First-principles data

hybrid DFT (HSE06) predicts that lithium aluminum vanadium nitride (LiAl2VN4) (I-42m) has a computed least direct gap of 3.86 eV. DFT (r2SCAN) gives molybdenum gallium germanide (MoGaGe) (Pnma) a net moment of 0.3 μB/atom. an optimally tuned hybrid (PBE-based, with a spin-orbit correction) gives AlAsSe3 (C2/m) a computed excess of the least direct gap over the band gap, by the optimally tuned hybrid of 0.30 eV. DFT (r2SCAN) predicts that a (20-21) slab of intermetallic ScSn2 (P6_222) has a surface energy of 0.8 J/m2. DFT (r2SCAN) gives intermetallic TaNiGa (F-43m) a volume of 15 Å³/atom. DFT (r2SCAN) predicts that intermetallic HfRh4Zn2 (Cmmm) has a bulk modulus of 184 GPa. r²SCAN+rVV10 predicts that platinum aluminum tin telluride (Pt4AlSn3Te4) (P1) has a bulk modulus of 112 GPa. hybrid DFT (HSE06) predicts that rubidium copper hafnium sulfide (RbCuHfS3) (Cmcm) has a computed band gap of 1.7 eV. When it is measured, the band gap is 1.7 eV (powder, diffuse reflectance). r²SCAN+U predicts that Bi4 O15 Te1 W2 (P1) has a net moment of 0.0 μB/atom. hybrid DFT (HSE06) gives magnesium zinc manganese oxide (Mg20Zn7Mn8O35) (R-3) a computed band gap of 3.1 eV. DFT-PBEsol predicts that intermetallic CaRe9Ru50 (P-62m) has a volume of 14 Å³/atom. hybrid DFT (HSE06) gives Sr6Gd12Al12O41 (Cm) a computed band gap of 1.3 eV.